La₄Pt₃Au (Pmm2) by PET-OMat-S (machine-learned potential) (remark: without LO-TO splitting) -> top optical phonon 123 cm⁻¹
C₁₄H₁₄N₄O₄ (P-1), (001) plane strained biaxially by -1.5% by r2SCAN+D3(BJ) -> volume 9.1 Å³ per atom [observed: unstrained C14H14N4O4 (P-1): volume 9.93 Å³/atom (298 K, diffraction)]